Formula & Space group & System & Theory & Remark & Result & expt. \\
\hline
BaAgAs & P6$_{3}$/mmc, hexagonal & - & HSE06+D3(BJ) & - & computed band gap 0.65 eV & - \\
Ba2YInTe5 & P21 & Sb substituting for Te (next to 2 Y), 1 in 20 & HSE06@PBE & - & computed widest band gap in the vicinity of the Fermi level 0.654 eV; computed E$_{gap}$ (HOMO-LUMO) 0.654 eV; net spin magnetisation per cell 1 μB; maximum site-projected spin moment 0.205 μB & undoped Ba2YInTe5 (Cmc21): band gap = 1.36 eV (powder, diffuse reflectance) \\
InGaTe$_{2}$ & Pm, monoclinic & - & PBE+D3(BJ) & - & electronic DOS in a window of about ±0.4 eV centered on the Fermi energy 0.406 states/eV per atom & - \\
Mg7ZnO8 & C2/m & - & DFT (LDA) & - & computed widest band gap in the vicinity of the Fermi level 3.595 eV; computed E$_{gap}$ (HOMO-LUMO) 3.595 eV & - \\
Cs2Au2Br3Cl3 & Fmm2 & (110) surface, 4.0 Å film & DFT-PBE & doubtful: the k-mesh, or the interpolation on it, may be too coarse & IP 5.94 eV & - \\
NaCoF$_{4}$ & Cmmm, orthorhombic & - & PBEsol+U & - & bulk modulus K 52 GPa & - \\
Pb$_{2}$Pd$_{3}$As & R$\bar{3}$m, rhombohedral & neutral antisite palladium on the lead sublattice, pure-element reservoirs, 24-atom supercell & MACE-MPA-0 (machine-learned potential) & - & energy of formation 0.12 eV & - \\
Ge$_{2}$SiN$_{4}$ & P2$_{1}$/m, monoclinic & (010) slab, 4.5-Å-thick slab & DFT-PBE & - & E$_{vac}$ − E$_{CBM}$ 5.46 eV & - \\
Cr$_{2}$SOBr$_{2}$ & - & two-dimensional (2D) nanosheet & DFT-r2SCAN & doubtful: it includes the strain energy of another functional's geometry & mixing enthalpy ΔH$_{mix}$ with respect to CrSBr and CrOBr in the same 2D structure 194.5 meV/atom & - \\
SrLi & Pm$\bar{3}$m, cubic & - & DFT-PBE & doubtful: it includes the strain energy of another functional's geometry & mixing energy relative to Sr and Li in the Im$\bar{3}$m structure -27.85 meV/atom & - \\
TiSSe & P63mc & sheet, 2 layers & PBE+D3(BJ) & - & cleavage energy E$_{cl}$ 0.49 J/m2 & - \\
Ta$_{2}$NbWC$_{4}$ & P3m1, trigonal & bismuth at the tantalum position (site 2 of 2), 1/8 substitution & SCAN & doubtful: it includes the strain energy of another functional's geometry & substitution energy 8.29 eV & - \\